Simulation summary

With DFT (PBEsol), we obtain for W2Co3Cu [R-3m] (remark: without LO-TO splitting) a top optical phonon of 432 cm⁻¹. Calculations on BaSrAu2S2Br2 [P4mm, #99] with TM (remark: doubtful: it includes the strain energy of another functional's geometry) yield an energy of formation of -1.20 eV per atom. With DFT-LDA, we obtain for Cs2NaAgF6 [Fm-3m] a bulk modulus of 55 GPa. Calculations on C14 YOs2 [P6_3/mmc, #194] ((0001) biaxial strain, ε = +3.6%) with r2SCAN+rVV10 yield a theoretical band gap of 0.00 eV. In experiments on unstrained YOs2 (P63/mmc), the band gap is 0 eV (a metal, no gap). With r2SCAN+rVV10, we obtain for SnTaSe4 [C2/m, #12] an energy of formation of -0.65 eV per atom. With HISS, we obtain for U3Si [I4/mcm] (+2.4% biaxial strain in the (100) plane) a volume of 19.4 Å³ per atom. Experimentally, unstrained U3Si (I4/mcm) has a volume of 19.77 Å³/atom (diffraction). With rev-vdW-DF2, we obtain for HfSnPtS6 [P3m1] an energy of formation of -0.90 eV per atom. Calculations on ScAsS2 [C2/c, #15] with DFT (r2SCAN) yield a volume of 22.1 Å³ per atom.